Calculated properties

Compound  Space group  Case  Method  Remark  Result  experiment
Hf11N12  P-1, #2  -  r²SCAN+rVV10  -  crystal elongation from the Wulff construction 1.04; degree of flatness of the equilibrium particle shape 1.08; fraction of the Wulff shape covered by the predominant {hkl} family 36 %; ⟨γ⟩_Wulff 1.92 J m⁻²; energy of formation of a 5 nm nanocrystal -1.787 eV per atom; sphericity of the equilibrium crystal shape 0.82  -
cubic BAs  F-43m, #216  -  a fit to the RPA's screening (on r²SCAN's bands)  -  inverse screening length μ 1.36 Å⁻¹  -
alpha-MnMoO4-type CrVO4  -  -  r²SCAN+U  -  bulk modulus B0 163 GPa  CrVO4 (orthorhombic CrVO4-type (phase III), Cmcm): bulk modulus = 63 GPa (300 K, high-pressure powder XRD)
Cu8PdB8C31N32  P1, #1  -  r²SCAN  the magnetic order is undecided  largest site-resolved magnetic moment 1.04 Bohr magnetons; magnetisation μ0M 0.02 T; FM stabilisation energy against the most favourable competing order 0.0 meV per magnetic atom  -
cubic BaSnO3  -  -  r²SCAN  -  self-trapped hole (STH) level above Ev 0.96 eV; hole self-trapping energy 0.223 eV  -
AlAsSe3  P2_1, #4  -  r²SCAN+rVV10  -  atomic volume 26 A^3/atom  -
Ti2V2Co  I4/mmm, #139  -  r²SCAN  -  E_f -0.2 eV per atom  -
Ho5Tl3  I4/mcm, #140  -  r²SCAN  -  bulk modulus B0 61 GPa  -
Sr2SnO4  P42/ncm  -  r²SCAN  -  crystallographic density Dx 5.71 g cm⁻³; E_compound − E_competing phases -11 meV atom⁻¹; cohesive energy 5.24 eV per atom  -
Cu2MgSnSe4  I-42m, #121  -  HSE06  -  theoretical energy gap 1.0 eV  -
Sr3Sc4O9  R3  -  an estimate of Ce³⁺'s light (r²SCAN+U ΔSCF and a learned potential's force constants)  -  predicted Stokes shift ΔS of the Ce³⁺ activator 0.79 eV; estimated FWHM of each of the two Ce³⁺ emission bands at 300 K 365 meV  -
LiMgPt2Al2  P-3m1, #164  (0001) facet  r²SCAN  -  work function Φ 3.2 eV  -
Nb2VC3  C2/m, #12  -  r²SCAN  -  atomic volume 11 A^3/atom  -
LaCuCdAs2  P3m1, #156  -  r²SCAN  -  magnetization M 0.0 Bohr magnetons per atom  -
K2Ti4O9  C2/m, #12  -  r²SCAN  -  theoretical energy gap 3.6 eV  band gap = 3.54 eV (optical absorption edge)
spinel MgGa2O4  Fd-3m  -  DD-r²SCANH with spin-orbit coupling  -  theoretical energy gap 6.7 eV  -